* I1 Mg1 Sb1 Zn1 (space group No. 164): r²SCAN cell volume per atom 28.6 Å^3/atom
* Cl1 I1 In2 (space group No. 119), carriers: electrons: HSE06 with spin-orbit coupling where it matters, at 300 K density of states effective mass for electrons mde with the HSE06 hybrid functional 0.67 m₀
* Ca1 Nb1 O6 Ta1 (space group No. 33): r²SCAN crystallographic density Dx 6.10 g/cm^3, energy relative to competing phases 3 meV per atom, atomisation energy per atom 6.93 eV per atom
* ScGaO3 (space group Pbcn): r²SCAN crystallographic density Dx 4.69 g/cm^3, atomisation energy per atom 6.01 eV per atom
* B1 O3 W1 (space group No. 176): r²SCAN+U (remark: without scattering by spins) κL along a at room temperature (BTE, r2SCAN+U) 15.51 W m-1 K-1, r2SCAN+U phonon thermal conductivity in the b direction at room temperature from the Boltzmann transport equation 15.51 W m-1 K-1, κph ∥ c (300 K, BTE, r2SCAN with Hubbard U) 26.68 W m-1 K-1, maximum directional κL at room temperature from the r2SCAN+U phonon Boltzmann transport equation 26.68 W m-1 K-1, average κL at room temperature without isotope scattering (r2SCAN+U, phonon BTE) 19.58 W m-1 K-1
* Sc3ZrRh4AsTe3 (space group P-43m): r²SCAN crystallographic density Dx 7.52 g/cm^3, energy relative to competing phases 47 meV per atom, atomisation energy per atom 5.23 eV per atom
* O4 Si12 Th1 Y2 (space group No. 166), temperature: 300: Boltzmann equation in r²SCAN directionally averaged lattice thermal conductivity κL at room temperature from the r2SCAN phonon BTE 18.53 W m-1 K-1, lowest directional κL at room temperature (r2SCAN) 7.45 W m-1 K-1, κL,max/κL,min (r2SCAN, 300 K) 3.2, average frequency-normalised phonon broadening at room temperature at the r2SCAN level 0.9 %, ratio of coherence conductivity κc to total lattice thermal conductivity κL at room temperature (BTE with the r2SCAN functional) 2.05 %
* Al1 Be2 Cu1 S4 (space group No. 82), temperature: 300, grain: 20: Boltzmann equation in r²SCAN directionally averaged lattice thermal conductivity κL at room temperature from the r2SCAN phonon BTE 15.60 W m-1 K-1, lowest directional κL at room temperature (r2SCAN, phonon BTE) 15.59 W m-1 K-1, ratio of κL in the most conductive direction to that in the least conductive at room temperature (Boltzmann transport, r²SCAN) 1.00, average relative linewidth ⟨Γ/ω⟩ at room temperature from the r2SCAN phonon Boltzmann equation 0.94 %, ratio of coherence conductivity κc to total lattice thermal conductivity κL at room temperature (BTE with the r2SCAN functional) 0.72 %, direction-averaged κL (r2SCAN, 300 K, 20 nm grains) 2.9 W m-1 K-1
* N1 Ti2 (space group No. 166): r²SCAN+D3 cell volume per atom 12.2 Å^3/atom [experiment: N1 Ti2 (I41/amd): volume = 12.58 Å³/atom (diffraction)]
* hexagonal BN: DD-r²SCANH energy by which the lowest direct gap exceeds the band gap with the DD-r2SCANH functional 0.51 eV
* Ba3AgBi4O12 (space group Im-3): r²SCAN net spin moment 0.00 μB/atom
* CrTiTaO6 (space group P42nm): r²SCAN crystallographic density Dx 6.50 g/cm^3, energy relative to competing phases 1 meV per atom, atomisation energy per atom 6.68 eV per atom